Computed values

## NbW3SSe7 (space group Cm)
GFN1-xTB (tight binding) results
theoretical E_g: 0.00 eV

## MgZn5Se2Te4 (space group P3m1), (0001)-plane biaxial strain: +2.4%, cell clamped out of plane
hybrid DFT (HSE06) results
theoretical E_g: 1.63 eV

## SnPd4In (space group Cmmm)
r2SCAN+rVV10 results
theoretical E_g: 0.00 eV

## Ag3AsS4 (space group Pmn21), +1% biaxial strain in the (100) plane
hybrid DFT (HSE06) results
theoretical E_g: 1.67 eV

## MgCdHgSe3 (space group C2221)
MN12-SX results
theoretical E_g: 1.49 eV

## Ge2N2O (space group Imm2)
HSE06@PBE results
theoretical E_g: 4.12 eV

## A15 Cr3Ge, uniaxially strained by +1% along [111], zero transverse strain
DFT (PBEsol) results
theoretical E_g: 0.00 eV
observed: unstrained Cr3Ge (A15, Pm-3n): band gap = 0 eV (a metal, no gap)

## Sc3InN4 (space group C2/c), (001) biaxial strain, ε = +1.5%
DFT (r2SCAN) results
theoretical E_g: 1.36 eV

## simple cubic As
r2SCAN+D3(BJ) results
theoretical E_g: 0.00 eV
observed: As (amorphous): band gap = 1.18 eV (300 K)

## PdSi (space group C2/m), lattice fixed to that of NiSi
hybrid DFT (HSE06) results
theoretical E_g: 0.00 eV
observed: unstrained PdSi (B31, Pnma): band gap = 0 eV (a metal, no gap)

## Ru4PdGa5 (space group P4/mmm)
hybrid DFT (HSE06) results
theoretical E_g: 0.00 eV

## LiCuAg3Zn4 (space group Imm2)
WC results
theoretical E_g: 0.00 eV

## Fe5Pt4Ni (space group P4/mmm)
OFR2 results
theoretical E_g: 0.00 eV

## B6P3AsSb2 (space group P3m1)
GW (G₀W₀@HSE06) results
theoretical E_g: 0.99 eV

## C25H20BrNO3 (space group P1), at 1.5 GPa
HISS+SOC results
theoretical E_g: 4.47 eV

## C11H6ClO3P (space group P-1)
PBEsol+D3 results
theoretical E_g: 2.56 eV

## Mg3Ga2O6 (space group R3m)
evGW@r2SCAN results
theoretical E_g: 5.26 eV

## BiNiO3 (space group R3c), -1% [0001] uniaxial strain
vdW-DF-cx results
theoretical E_g: 0.00 eV
observed: unstrained BiNiO3 (triclinic distorted perovskite, P-1): band gap = 1.1 eV (powder, soft X-ray emission and absorption)

## In4AlP3SbAs (space group Cm), P1 chemical order, 67% hetero-pairs
r2SCANh results
theoretical E_g: 1.18 eV

## Ti3Sn (space group Pm-3m), (001)-plane biaxial strain: +1.6%, cell clamped out of plane
HSE12s results
theoretical E_g: 0.00 eV

## Zn3Al2S5Se (space group R3)
hybrid DFT (HSE06) results
theoretical E_g: 3.41 eV

## Hf2PdN (space group Cmcm)
DFT (r2SCAN) results
theoretical E_g: 0.00 eV

## LiLa2RuO6 (space group C2/m)
hybrid DFT (HSE06) results
theoretical E_g: 2.27 eV

## Mn2B3 (space group Cmcm), ferromagnetic (001) planes stacked antiferromagnetically
DFT (r2SCAN) results
theoretical E_g: 0.00 eV